## ZnO (zinc oxide) (F4̄3m), (110) plane strained biaxially by -1.5%
WC results
remark: without LO-TO splitting
highest phonon wavenumber at q = 0 (without LO–TO splitting): 402 cm⁻¹
experiment: unstrained ZnO (P63mc): highest zone-centre phonon = 551.7 cm⁻¹ (single crystal, 10 K, inelastic neutron scattering)

## MgS (magnesium sulfide) (F4̄3m)
r²SCAN results
remark: without LO-TO splitting
highest phonon wavenumber at q = 0 (without LO–TO splitting): 337 cm⁻¹
experiment: MgS (Fm-3m): highest zone-centre phonon = 240 cm⁻¹ (infrared spectroscopy)

## Sn₆S₅Se (P3̄m1)
PET-OMAD-S (machine-learned potential) results
remark: without LO-TO splitting
highest phonon wavenumber at q = 0 (without LO–TO splitting): 212 cm⁻¹

## BiGaPt₆ (P4/mmm)
PET-OMAD-S (machine-learned potential) results
remark: without LO-TO splitting
highest phonon wavenumber at q = 0 (without LO–TO splitting): 183 cm⁻¹

## AlScBN₃ (P3m1)
PET-OMAD-S (machine-learned potential) results
remark: without LO-TO splitting
highest phonon wavenumber at q = 0 (without LO–TO splitting): 1030 cm⁻¹

## AgAl (Pmmn)
r²SCAN results
remark: without LO-TO splitting
highest phonon wavenumber at q = 0 (without LO–TO splitting): 295 cm⁻¹

## InAlSb2 (R3m), -0.75% biaxial strain in the (0001) plane
MACE-MPA-0 (machine-learned potential) results
remark: without LO-TO splitting
highest phonon wavenumber at q = 0 (without LO–TO splitting): 292 cm⁻¹

## Mo₂Nb (P3̄m1)
PET-OMAD-S (machine-learned potential) results
remark: without LO-TO splitting
highest phonon wavenumber at q = 0 (without LO–TO splitting): 225 cm⁻¹